Simulation summary

We ran DD-RSH-CAM on TaRuSb (F-43m) (under uniaxial strain of +1.2% in the [001] direction) and found that its theoretical electronic band gap is 1.0 eV. When CdI2-type HfS2 (under uniaxial strain of -1.5% in the [11-20] direction) is calculated with r2SCAN+D3(BJ), the average volume per atom is 22 Å^3/atom. We ran r2SCAN on BeAg2GeTe4 (I-42m) and found that its average volume per atom is 29 Å^3/atom. We ran r2SCAN on Hf3Nb5Ru4 (I4/mmm) (under uniaxial strain of +1% in the [001] direction) and found that its wavenumber of the lowest-lying optical phonon at the Brillouin zone centre (negative if imaginary) is 78.19 cm⁻¹. When GeSi3 (I-42d) (under uniaxial strain of +3% in the [100] direction) is calculated with Tersoff (force field), the average volume per atom is 21 Å^3/atom. We ran optPBE-vdW on α-ZrSi (Pnma) and found that its average volume per atom is 18 Å^3/atom. As measured, it has a volume of 17.41 Å³/atom (diffraction). When Cu6SnWSe4S4 (Imm2) (+1.6% biaxial strain parallel to (010)) is calculated with DD-RSH-CAM, the theoretical electronic band gap is 1.8 eV. When Ni6AgSb (P-6m2) (with the lattice vectors of Ni6InSb) is calculated with r2SCAN, the average nearest-neighbor distance is 2.523 Å and the ⟨d_NN⟩ (Ag site, 12-fold coordination) is 2.630 Å. We ran EAM (force field) on Zr3NiAgCuAl3 (P-6) and found that its average volume per atom is 17 Å^3/atom. We ran HSE06 on Pb4SnS3Se2 (Imm2) (-3% biaxial strain parallel to (100)) and found that its average volume per atom is 26 Å^3/atom. When BaPdLi2 (R-3m) (with the lattice vectors of BaPdAg2) is calculated with HSE06, the electronic density of states near the Fermi level (within about 0.2 eV) is 0.500 states/eV per atom and the mean Fermi speed is 4.344 10⁵ m/s. We ran r2SCAN0+SOC on AsF3 (Pna21) (at p = 3 GPa) and found that its theoretical minimum direct band gap is 7.750 eV. When CaZnGeSe4 (I-4) is calculated with DSH, the theoretical minimum direct band gap is 3.458 eV. We ran r2SCAN on Al2B2PAs3 (Cm) and found that its average volume per atom is 18 Å^3/atom. When TiNbAs (P4/nmm) is calculated with r2SCAN, the enthalpy of formation is -0.8 eV per atom. We ran TPSS on α-MnSe (Fm-3m) (remark: not the ground state) and found that its electronic density of states near the Fermi level (within about 0.2 eV) is 0.407 states/eV per atom, its mean Fermi speed is 4.980 10⁵ m/s, its spin polarization P close to the Fermi level is 11.73 % and its maximum atom-resolved spin moment is 4.334 μ_B. When Mg2Hf2AsP3 (Pm) (at p = 1.5 GPa) is calculated with optB86b-vdW, the electronic density of states near the Fermi level (within about 0.2 eV) is 0.173 states/eV per atom. We ran EAM (force field) on NiPtCu8 (P4/m) (-0.8% biaxial strain in the (001) plane) (remark: without LO-TO splitting) and found that its top zone-centre optical mode is 289 cm⁻¹. When KLiSe (P-6m2) is calculated with PBEsol, the electron effective mass is 0.28 mₑ. When Sr2GaNbO6 (I4/m) is calculated with SCAN, the enthalpy of formation is -3.0 eV per atom. We ran PBEsol on SrCaFe4Ge4 (Cmmm) (remark: without LO-TO splitting) and found that its top zone-centre optical mode is 296 cm⁻¹. When ScIn2Al (P4/mmm) is calculated with r2SCAN, the wavenumber of the lowest-lying optical phonon at the Brillouin zone centre (negative if imaginary) is 92.84 cm⁻¹, the ρ_ab (phonon-limited, 300 K) is 11.66 uOhm cm, the 300 K lattice-scattering resistivity along c is 13.22 uOhm cm, the electron-phonon coupling parameter is 0.365 and the electronic mean free path ℓ at room temperature is 11.71 nm. When Pb2BiNbO6 (P4/mmm) is calculated with LDA+SOC, the electronic density of states near the Fermi level (within about 0.2 eV) is 0.294 states/eV per atom. When Ti3Ru (Cmcm) is calculated with HSE06 (remark: doubtful: it includes the strain energy of another functional's geometry), the enthalpy of formation is -0.4 eV per atom. We ran PET-OMAD-S (machine-learned potential) on Ti2LiSb3 (P-4m2) and found that its average volume per atom is 20 Å^3/atom. When GaSH (P1) is calculated with HSE06+D3(BJ), the average volume per atom is 18 Å^3/atom. When Ta2TiMo9 (Immm) is calculated with PBEsol, the electronic density of states near the Fermi level (within about 0.4 eV) is 0.544 states/eV per atom, the Hill shear modulus is 111.5 GPa, the isotropic Young's modulus in the Voigt–Reuss–Hill (VRH) scheme is 292.0 GPa, the maximum zone-centre vibrational frequency of the computational cell is 283.8 cm⁻¹, the alloy formation enthalpy from the Immm parent compounds TiMo3 and TaMo3 is -3.281 meV atom⁻¹ and the isotropic Poisson ratio (VRH) is 0.309. When Pb3O4 (Pbam) is calculated with r2SCAN, the maximum first-shell O–neighbour separation r_max is 2.536 Å. We ran HSE06 on Pd5In (P-62m) and found that its wavenumber of the lowest-lying optical phonon at the Brillouin zone centre (negative if imaginary) is 80.55 cm⁻¹. When Y2CoGa3 (Cm) is calculated with N12, the average volume per atom is 18 Å^3/atom. We ran PBEsol on InCu4Sn (F-43m) and found that its average volume per atom is 15 Å^3/atom. We ran PET-OMat-S (machine-learned potential) on Co2HfGe2 (I4/mmm) and found that its enthalpy of formation is -0.4 eV per atom.